{"formula": "GaIn3P3Sb", "sg": "Pm, monoclinic", "case": "+1% uniaxial strain along [010], other dimensions held", "xc": "GGA-PBEsol", "calculated Eg [eV]": 0.00}
{"formula": "Mg2O5Zn3", "sg": "R-3m, rhombohedral", "case": "+1% uniaxial strain along [11-20]", "xc": "rigid-ion Morse (force field)", "elastic strain energy [meV per atom]": 0.773, "applied uniaxial stress (σ > 0 for tension) [GPa]": 2.654}
{"formula": "Ge3PtSe3Te", "sg": "P4/mmm, tetragonal", "xc": "PET-MAD-S 1.6 (machine-learned potential)", "V/N [A^3/atom]": 21.6}
{"formula": "Ga2InSb3", "sg": "I-4m2, tetragonal", "xc": "GGA-PBEsol", "remark": "doubtful", "C44 [GPa]": 32.23, "Hill-averaged Poisson ratio": 0.283, "Vickers hardness HV from an empirical formula [GPa]": 3.706, "vL (polycrystal) [km s⁻¹]": 3.800, "shear sound speed (polycrystalline) [km s⁻¹]": 2.091, "θD from elastic constants [K]": 222.0}
{"formula": "Y2O2Se (yttrium oxyselenide)", "sg": "I4/mmm, tetragonal", "case": "at 6 GPa", "xc": "PET-OMat-S (machine-learned potential)", "V/N [A^3/atom]": 16.7}
{"formula": "hcp Co", "sg": "P63/mmc", "case": "started as hcp", "xc": "GGA-PBE", "remark": "doubtful", "average electron speed at the Fermi level [10⁵ m/s]": 3.359}
{"formula": "AlNiRu2", "sg": "Fm-3m, cubic", "case": "at 4 GPa", "xc": "GGA-PBEsol", "unit-cell edge length a [Å]": 5.831, "D_calc [g/cm³]": 9.642, "mean nearest-neighbour distance [Å]": 2.525, "distance from nickel to the closest atom in its first coordination shell [Å]": 2.525, "first-shell Ni bond distance (max.) [Å]": 2.525, "relative change in volume ΔV/V0 [%]": -1.553}
{"formula": "Ag2AlCo", "sg": "P4/mmm, tetragonal", "case": "at 2 GPa", "xc": "GGA-PBEsol", "V/N [A^3/atom]": 14.1}
{"formula": "wurtzite zinc monoselenide", "xc": "GGA-PBEsol", "C33 [GPa]": 124.7, "C44 [GPa]": 23.48, "Hill-averaged Poisson ratio": 0.311, "vL (polycrystal) [km s⁻¹]": 4.381, "shear sound speed (polycrystalline) [km s⁻¹]": 2.293, "θD from elastic constants [K]": 271.0, "lab value": "ZnSe (F-43m): longitudinal speed of sound 4.37 km/s, transverse speed of sound 2.46 km/s; ZnSe (sphalerite, F-43m): Poisson's ratio 0.28 (CVD material); ZnSe (zincblende, F-43m): Debye temperature 271 K (calorimetric, low-temperature limit)"}
{"formula": "Al2AsSb", "sg": "R3m, rhombohedral", "xc": "GGA-PBE", "formation energy from the elements [eV atom⁻¹]": -0.29}
{"formula": "Ge2Sb2Se5", "sg": "Cm", "xc": "PET-OMat-S (machine-learned potential)", "V/N [A^3/atom]": 27.2}
{"formula": "2H-carborundum", "case": "-1.5% uniaxial strain along [11-20]", "xc": "SevenNet-l3i5 (machine-learned potential)", "V/N [A^3/atom]": 10.4, "lab value": "unstrained SiC (P63mc): volume 10.34 Å³/atom (diffraction)"}
{"formula": "MgO2Sn", "sg": "Imma, orthorhombic", "case": "-1.2% uniaxial strain along [010]", "xc": "HSE06@PBE", "calculated Eg [eV]": 2.32}
{"formula": "C4CoSc3", "sg": "Immm, orthorhombic", "case": "-1% uniaxial strain along [100]", "xc": "LDA", "V/N [A^3/atom]": 10.5, "lab value": "unstrained C4CoSc3 (Immm): volume 11.11 Å³/atom (293 K, diffraction)"}
{"formula": "AlNi2Se2", "sg": "I4/mmm, tetragonal", "xc": "GGA-PBE", "DOS within ~0.2 eV of EF [states/eV per atom]": 1.020, "direction-averaged Drude plasma frequency [eV]": 4.161, "intraband plasma frequency ωp (E ∥ ab) [eV]": 4.276, "Drude plasma energy ħω_p along the c axis [eV]": 3.921, "ρ × λ (directional average) [10⁻¹⁶ Ω m²]": 10.73, "ab-plane ρ × λ [10⁻¹⁶ Ω m²]": 10.51}
{"formula": "CdMg2Tl", "sg": "F-43m, cubic", "xc": "PBEsol+D3(BJ)-ATM", "V/N [A^3/atom]": 21.9}